Simulation summary

With r2SCAN, we obtain for Be2TiO4 (C2/c) a V/N of 8 Å³ per atom.
With r2SCAN, we obtain for monoclinic Li4Hf2TiS6 (P2_1/m, No. 11) a V/N of 16 Å³ per atom.
Calculations on triclinic Sn5Si (P-1, No. 2) with r2SCAN yield a V/N of 32 Å³ per atom.
With r2SCAN+rVV10, we obtain for monoclinic Co2Mn3SiO10(OH)2 (P2/m, No. 10) a V/N of 8 Å³ per atom.
Calculations on rhombohedral Ge2Te (R-3m, No. 166) with r2SCAN+rVV10 yield a V/N of 26 Å³ per atom.
Calculations on Ge2ON2 (Cc) with r2SCAN yield a V/N of 14 Å³ per atom. As measured, Ge2ON2 (Cmc21) has a volume of 13.68 Å³/atom (diffraction).
With r2SCAN+rVV10, we obtain for MgC (P21/m) a V/N of 15 Å³ per atom.
With r2SCAN, we obtain for tetragonal Ca8La4Ni3Ti6N18 (I4/mmm, No. 139) a V/N of 15 Å³ per atom.
Calculations on orthorhombic Ge2SiP4 (Pbam, No. 55) with r2SCAN+rVV10 yield a V/N of 22 Å³ per atom.
Calculations on monoclinic MnCoIr2 (C2/m, No. 12) with r2SCAN yield a V/N of 13 Å³ per atom.
With r2SCAN, we obtain for MnOs2B2 (P-3m1) a V/N of 11 Å³ per atom.
Calculations on triclinic Cu2Hg2SnO5 (P1, No. 1) with r2SCAN+rVV10 yield a V/N of 13 Å³ per atom.
With r2SCAN, we obtain for CaAs (P63/mmc) (no spin) a V/N of 26 Å³ per atom. Experimentally, CaAs (P-62m) has a volume of 26.39 Å³/atom (diffraction).
With r2SCAN+rVV10, we obtain for triclinic GeNb2O7 (P-1, No. 2) a V/N of 10 Å³ per atom.
Calculations on trigonal CrSn3P4 (P-3, No. 147) with r2SCAN+rVV10 yield a V/N of 21 Å³ per atom.
With r2SCAN, we obtain for monoclinic MoTe (C2/m, No. 12) a V/N of 28 Å³ per atom.
With r2SCAN, we obtain for monoclinic Ga2ZrO3 (P2_1/m, No. 11) a V/N of 14 Å³ per atom.
Calculations on tetragonal ZnMn4O5 (I-4, No. 82) with r2SCAN+U yield a V/N of 13 Å³ per atom.
Calculations on ZrNbMoS5 (Cmcm) with r2SCAN+rVV10 yield a V/N of 19 Å³ per atom.
With r2SCAN+U+rVV10, we obtain for orthorhombic CaCu2MnTc4O12 (Immm, No. 71) a V/N of 11 Å³ per atom.
With r2SCAN, we obtain for monoclinic ErZrSbO5 (P2/c, No. 13) a V/N of 14 Å³ per atom.
Calculations on cubic Ti3MnFe2N (Fd-3m, No. 227) with PBEsol yield a V/N of 12 Å³ per atom.
Calculations on rhombohedral Mg3IrO6 (R-3, No. 148) with r2SCAN yield a V/N of 11 Å³ per atom.
Calculations on orthorhombic Na2CuO2 (Immm, No. 71) with r2SCAN+U yield a V/N of 13 Å³ per atom.
With r2SCAN+rVV10, we obtain for trigonal ZnAlSnSb3 (P3m1, No. 156) a V/N of 30 Å³ per atom.
Calculations on MoRh6Pd (P-6m2) with r2SCAN yield a V/N of 14 Å³ per atom.
Calculations on hexagonal RuIrSn6 (P6_3/mmc, No. 194) with r2SCAN yield a V/N of 26 Å³ per atom.
With r2SCAN, we obtain for monoclinic Mg3ScAlN4 (C2/c, No. 15) a V/N of 12 Å³ per atom.
With r2SCAN+rVV10, we obtain for monoclinic CsCe(BO3)(CO3) (P2/c, No. 13) a V/N of 14 Å³ per atom.
With r2SCAN, we obtain for triclinic K4LiSn2N3 (P1, No. 1) a V/N of 29 Å³ per atom.
Calculations on monoclinic KAl2SbO6 (C2/m, No. 12) with r2SCAN yield a V/N of 12 Å³ per atom.
Calculations on trigonal YTiAsO6 (P312, No. 149) with r2SCAN+U+rVV10 yield a V/N of 12 Å³ per atom.